Calculations on Pt6TiZn (P4/mmm) with r2SCAN yield a colour parameter L* of 84, a CIELAB red-green coordinate a* of -5, a CIE 1976 b* coordinate of -3 and a C* value in CIELAB color space of 5.
With r2SCAN, we obtain for SrPt3In3 (Pmmn) a bare intraband plasma frequency ħω_p of 4.75 eV, a minimum unscreened plasma energy over polarizations of 3.36 eV, an energy of the lowest-lying plasmon of 11.58 eV, a localised surface plasmon Q factor (−ε1/ε2) for 633 nm light of 0.74, an opaque-surface solar absorptance α_sol of 32 % and a visible transmittance T_vis at a film thickness of 10 nm of 35 %.
Calculations on Cu2Pt8Rh3 (P-1) with r2SCAN yield an EFG Vzz (Cu) of 0.51 ×10²¹ V/m², a quadrupole asymmetry parameter for copper of 0.56, a Cu NQCC (absolute value) of 2.69 MHz and a highest zero-field quadrupole resonance frequency of the Cu nuclei of 1.41 MHz.
With r2SCAN, we obtain for K2Mn2S6U (C2/m) an EFG Vzz (K) of -2.76 ×10²¹ V/m², a quadrupole asymmetry parameter for potassium of 0.22, a K NQCC (absolute value) of 4.03 MHz, a highest zero-field quadrupole resonance frequency of the K nuclei of 2.03 MHz, an EFG Vzz (Mn) of 1.44 ×10²¹ V/m² and a quadrupole asymmetry parameter for manganese of 0.45.
With r2SCAN, we obtain for Pd4Sc3Ti (I4/mmm) a formation energy per atom of -0.78 eV per atom.
With r²SCAN+U+rVV10, we obtain for Fe2GeI8 (C2/m) an energy above the hull (EAH) of 129 meV atom⁻¹, a crystallographic density Dx of 4.65 g/cc and a SOC-corrected formation energy of -0.233 eV per atom.
With r2SCAN, we obtain for CaPt2Ga4 (Pnma) a bare plasma frequency ωpl of 4.31 eV, an rms band velocity at the Fermi level of 5.87 ×10⁵ m/s, a λ × ρ0 of 16.5 ×10⁻¹⁶ Ω m², an ωp,min of 2.55 eV, a highest plasma frequency ωp in any direction of 6.08 eV and a product of resistivity and electron mean free path along the most favourable axis of 8.90 ×10⁻¹⁶ Ω m².
With r²SCAN shifted to the HSE06 gap, we obtain for NaS3 (P21/c) a calculated offset of the absorption onset above the band gap of 0.05 eV, an optical absorption edge at 10 μm⁻¹ (direct transitions only) of 1.80 eV and an ideal solar cell efficiency for a 0.5 μm thick absorber with direct absorption only of 31.4 %.
With r2SCAN, we obtain for Ca4Bi2O9 (P-3c1) a CBM effective mass of 0.54 m_e.
With r²SCAN+rVV10, we obtain for I4LiRh (C2/m) an in-plane effective electron mass m*e,∥ of 0.82 m_e, an electron DOS effective mass of 4.6 m_e, an effective density of states in the conduction band at room temperature of 2.4e+20 cm^-3, an energy difference between the first and second conduction bands of 0.37 eV, an effective mass of a hole (m*h) of 0.84 m_e and an effective hole mass in the layer plane of 0.65 m_e.
With r2SCAN, we obtain for CoIn12La4 (Im-3m) a Co NQCC (absolute value) of 11.0 MHz and a highest zero-field quadrupole resonance frequency of the Co nuclei of 2.10 MHz.
Calculations on ThNiSi (I41md) with HSE06 yield a calculated band gap of 0.00 eV.
With r²SCAN+rVV10, we obtain for Cs2Se4SrZn2 (C2/m) a formation energy per atom of -1.42 eV per atom.
With r2SCAN, we obtain for La2O8S2Ta3 (Pnnm) a stiffness matrix element C44 of 73.5 GPa, a stiffness matrix element C55 of 74.5 GPa and a stiffness matrix element C66 of 50.6 GPa.
Calculations on Mo5SiTa6 (Immm) with r2SCAN yield an EFG Vzz (Si) of -0.61 ×10²¹ V/m² and a quadrupole asymmetry parameter for silicon of 0.62.
Calculations on In2ScTe4Y (P2/m) with r²SCAN+rVV10 (remark: metallic, and in good metals electrons carry most of the heat) yield a Pugh's ratio B/G of 1.49, a longitudinal acoustic velocity of 3.38 km s⁻¹, a transverse sound velocity of 2.01 km s⁻¹, a Debye velocity of 2.23 km s⁻¹, a θD of 210 K and a minimum lattice thermal conductivity κ_min of 0.41 W/m·K.
With r2SCAN, we obtain for Cr4NbTi (F-43m) a shear modulus G of 81.7 GPa, a Young's modulus of 219 GPa, a Poisson coefficient of 0.34, a crystallographic density Dx of 7.15 g/cc, a bulk modulus of 228 GPa and an AU of 0.08.
With r2SCAN, we obtain for K2S2O6 (P321) a Pugh's ratio B/G of 1.50, a longitudinal acoustic velocity of 3.53 km s⁻¹, a transverse sound velocity of 2.10 km s⁻¹, a Debye velocity of 2.32 km s⁻¹, a θD of 267 K and a minimum lattice thermal conductivity κ_min of 0.64 W/m·K.
Calculations on Ca3Na2PaTe6 (C2/m) with r²SCAN+rVV10 yield an EFG Vzz (Na) of 0.059 ×10²¹ V/m², a quadrupole asymmetry parameter for sodium of 0.40, a Na NQCC (absolute value) of 0.149 MHz and a highest zero-field quadrupole resonance frequency of the Na nuclei of 0.076 MHz.
Calculations on Cl6CoMnTl2 (P-1) with HSE06 yield a calculated min. direct gap of 4.04 eV and a calculated Eg (with SOC) of 3.96 eV.
Calculations on CrRu6Ir2 (C2/m) with r2SCAN yield a bare plasma frequency ωpl of 4.52 eV, an rms band velocity at the Fermi level of 3.50 ×10⁵ m/s, a λ × ρ0 of 9.57 ×10⁻¹⁶ Ω m², an ωp,min of 3.81 eV, a highest plasma frequency ωp in any direction of 5.26 eV and a product of resistivity and electron mean free path along the most favourable axis of 7.36 ×10⁻¹⁶ Ω m².
Calculations on B4O14Pb8 (Aea2) with r2SCAN yield a mean atomic volume of 16.4 Å^3/atom. Measurements on B4O14Pb8 (Aea2) find a volume of 15.97 Å³/atom (296 K, diffraction).
With r2SCAN, we obtain for CaLaMgSn (F-43m) a N(EF) including spin-orbit coupling of 0.85 per eV per atom.
With r²SCAN+rVV10, we obtain for Ba2RuCuN (P4/mmm) an EFG Vzz (N) of -5.71 ×10²¹ V/m², a quadrupole asymmetry parameter for nitrogen of 0.00, a N NQCC (absolute value) of 2.82 MHz and a highest zero-field quadrupole resonance frequency of the N nuclei of 2.12 MHz.